Simulation summary

When Ni$_5$Pt$_2$IrSi$_8$ (space group Pm) ((001) biaxial strain, ε = -1.2%) is calculated with DFT (PBEsol), the lattice parameter along the a axis is 7.699 Å, the lattice parameter b is 3.370 Å, the lattice parameter c is 7.861 Å, the mass per unit volume is 8.993 g/cm³, the mean nearest-neighbour (NN) spacing is 2.291 Å and the shortest Ni nearest-neighbour distance is 2.251 Å.

When pyrite-type magnesium ditelluride ((111) biaxial strain, ε = -1.5%) is calculated with DFT (PBEsol), the lattice parameter along the a axis is 6.956 Å, the mass per unit volume is 5.519 g/cm³, the mean nearest-neighbour (NN) spacing is 2.808 Å, the shortest Mg nearest-neighbour distance is 2.891 Å, the maximum first-shell bond length around magnesium is 2.916 Å and the perpendicular strain ε$_⊥$ along the (111) normal is 1.101 %. When unstrained MgTe2 (Pa-3) is measured, a = 7.025 Å (diffraction).

When BiLi$_2$AsO$_6$ (space group P4/m) is calculated with MACE-MPA-0 (machine-learned potential), the average volume per atom is 11.7 Å3/atom.

When rock-salt LaSe (space group Fm-3m) is calculated with PET-OMAD-S (machine-learned potential), the formation energy is -1.88 eV/atom. As measured, LaSe (Fm-3m) has a formation enthalpy of -398.5 kJ/mol (298 K).

When VTa$_2$C$_3$ (space group Immm) is calculated with LDA (VWN), the density of electronic states g(E) within roughly 0.2 eV on either side of the Fermi level is 0.430 states/eV per atom.

When ordered CdS$_{0.5}$Te$_{0.5}$ (space group P3m1) (ε_[11-20] = -1%, uniaxial) is calculated with Stillinger-Weber (force field), the E$_{strained}$ − E$_{unstrained}$ is 0.597 meV/atom and the σ (uniaxial, tension positive) is -0.656 GPa.

We ran DFT (PBEsol) on MgHg2PbS4 (space group P3m1) and found that its formation energy is -0.49 eV/atom.

We ran DFT (PBEsol) on ordered Mg$_{0.25}$Zn$_{0.75}$Se (space group Cm) and found that its computed energy band gap is 1.45 eV.

When ZnZrP (space group P-62m) is calculated with DFT (PBE), the density of electronic states g(E) within roughly 0.2 eV on either side of the Fermi level is 0.574 states/eV per atom.

When PdPtSi$_2$ (space group Pmn2$_1$) is calculated with DFT (PBEsol), the density of electronic states g(E) within roughly 0.2 eV on either side of the Fermi level is 0.272 states/eV per atom.

When ordered WSe$_{1.5}$Te$_{0.5}$ (space group P3m1) (external pressure of 8 GPa) is calculated with DFT-LDA, the electron effective mass is 0.38 m0.

When iridium(IV) selenide (space group P4$_2$/mnm) is calculated with DFT (PBE), the average volume per atom is 21.3 Å3/atom. Measurements on IrSe2 (Pnma) find a volume of 19.35 Å³/atom (diffraction).

We ran PET-OMat-S (machine-learned potential) on Au2InSb (space group P4/mmm) (remark: doubtful: it relaxed to a cell whose proportions differ from the given one's by over 8%; without LO-TO splitting) and found that its highest optical phonon frequency at Γ is 95 cm^-1.

When Ni3In2Sb2 (space group C2/m) is calculated with LAK, the density of electronic states g(E) within roughly 0.2 eV on either side of the Fermi level is 0.384 states/eV per atom.

We ran WC on D03 triiron silicide (external pressure of 10 GPa) and found that its density of electronic states g(E) within roughly 0.2 eV on either side of the Fermi level is 0.902 states/eV per atom, its average v$_F$ is 1.901 10⁵ m/s, its spin polarization near the Fermi level is 22.18 % and its largest local spin magnetic moment μ$_{spin}$ is 2.434 μ_B. When Fe3Si (DO3 ordered, Fm-3m) at ambient pressure is measured, the ordered moment is 1.35 μB (for Fe, polarized neutron diffraction).

When a sheet of CrPSe4 (+6% biaxial strain in its plane) is calculated with HSE06 hybrid DFT, the magnetic moment per atom is 0.50 μB/atom.

We ran PBE+D3(BJ) on VTaSe4 (space group P-6m2) (spins alternating (10-10) planes) and found that its largest local spin magnetic moment μ$_{spin}$ is 0.334 μ_B and its total energy referenced to the ferromagnetically initialised calculation is 59.89 meV per V atom.

We ran DFT (PBEsol) on Ta3Nb2C5 (space group C2/m) and found that its average volume per atom is 11.0 Å3/atom.

We ran optB88-vdW on zinc metal (space group R-3m) and found that its density of electronic states g(E) within roughly 0.2 eV on either side of the Fermi level is 0.302 states/eV per atom.

When Pb4SSeTe2 (space group Pmm2) (+1.6% biaxial strain in the (010) plane, other dimensions held) is calculated with r2SCAN meta-GGA, the electron effective mass is 0.16 m0.

We ran DFT (PBEsol) on NaCl-type sodium iodide ((110) biaxial strain, ε = +1.6%) and found that its static dielectric constant is 7.7. Measurements on unstrained NaI (Fm-3m) find a static permittivity of 7.28 (293 K).

When CaCH2S3Cl (space group C2/m) is calculated with BLYP, the electron effective mass is 0.70 m0.

We ran HSE06 hybrid DFT on a two-dimensional crystal of GeBiSbTe4 (remark: doubtful: the step to a band edge, which was taken from another method's bands, may not hold here) and found that its electron affinity χ is 4.70 eV.

We ran PET-OMat-S (machine-learned potential) on tetragonal tungsten silicide (space group I4/mmm) (ε_[001] = -1%, uniaxial) and found that its average volume per atom is 13.6 Å3/atom. As measured, unstrained WSi2 (I4/mmm) has a volume of 13.48 Å³/atom (diffraction).